Computed values

| formula | space group | system | functional | result | experiment |
|---|---|---|---|---|---|
| K₄ZnPAs | R3m, rhombohedral | - | HSE06@PBE | calculated band gap 1.47 eV | - |
| MoSnSe₄ | - | 2D form | DFT (PBE) | density of states within about 0.2 eV of the Fermi level 0.581 states/eV per atom | - |
| rhombohedral double perovskite Ba₂LaIrO₆ | - | -2.4% biaxial strain in the (0001) plane | rSCAN | calculated band gap 0.00 eV | - |
| WTiO4 | Pnc2 | -2.4% uniaxial strain along [100] | DFT (PBEsol) | lattice constant a 4.822 Å; lattice constant b 4.665 Å; lattice constant c 5.649 Å; density 7.727 g/cm³; mean distance to the nearest neighbour 1.939 Å; shortest distance from O to its first shell of neighbours 1.923 Å | - |
| NiSnV₂O₈ | C2/m, monoclinic | - | DFT (PBE) | lattice constant a 8.487 Å; lattice constant b 5.718 Å; lattice constant c 6.354 Å; density 4.388 g/cm³; mean distance to the nearest neighbour 1.774 Å; β of the conventional cell 91.42 ° | - |
| YInAl₂N₄ | P2/m, monoclinic | - | DFT (PBEsol) | volume 10.8 Å³ per atom | - |
| rhombohedral BiFeO₃ | - | - | WC | mean electron mass 3.40 electron masses | - |
| InGaN₂ | P3m1, trigonal | -1% uniaxial strain along [0001] | PBE+D3(BJ) | calculated band gap 0.35 eV | In0.5Ga0.5N (alloy, wurtzite, P63mc): band gap = 1.75 eV (film, 295 K, optical absorption) |